Computed values

MgScLuO4 (space group Aem2, orthorhombic), pressure: 6 GPa
functional: LAK
theoretical minimum direct band gap: 4.416 eV

InGa2N3 (space group Cmc21), -1.5% uniaxial strain along [100]
functional: HSE06@PBE
theoretical minimum direct band gap: 1.930 eV

MnSiN2 (space group Pna21, orthorhombic), ferromagnetic (001) planes stacked antiferromagnetically
functional: GGA-PBEsol
theoretical bandgap: 1.02 eV
experiment: MnSiN2 (Pna21): band gap 3.5 eV (powder, diffuse reflectance)

Cu4PtNi2Al (space group R-3m, rhombohedral)
functional: GGA-PBEsol
E_f: -0.13 eV per atom

NiAg (space group R-3m, rhombohedral)
functional: r²SCAN
remark: doubtful
D(E) averaged from about 0.2 eV below to about 0.2 eV above EF: 0.922 states/eV per atom
spin polarisation in the vicinity of the Fermi level: -65.38 %

rhombohedral BaTiO3 (space group R3m, rhombohedral), -4.5% [0001] uniaxial strain
functional: PW91
V/N: 13.0 Å3/atom
experiment: unstrained BaTiO3 (R3m): volume 12.84 Å³/atom (diffraction)

AuBi2Sb2 (space group Aea2)
functional: r²SCAN
D(E) averaged from about 0.2 eV below to about 0.2 eV above EF: 0.411 states/eV per atom

Hg3Pb2SiCl18, 2D sheet
functional: r²SCAN
E_f: -0.84 eV per atom